First-principles data

## LiCrSi2O6 (C2/c), no spin
r²SCAN results
volume: 10 Å³/atom
experiment: LiCrSi2O6 (C2/c): volume = 10.15 Å³/atom (335 K, diffraction)

## GaAlBi2 (P-4m2), -1% uniaxial strain along [001]
GGA-PBE results
mean transverse strain: 0.325 %

## monoclinic NiSbTe4 (P2/m, No. 10), +1.6% uniaxial deformation along [100], cell otherwise fixed
LDA results
density of states within about 0.2 eV of the Fermi level: 0.588 states/eV per atom

## cubic Ru (Fm-3m, No. 225)
GGA-PBE results
bulk modulus: 312 GPa
experiment: Ru (hcp, P63/mmc): bulk modulus = 319.1 GPa (powder, 300 K, XRD compression curve to 151 GPa)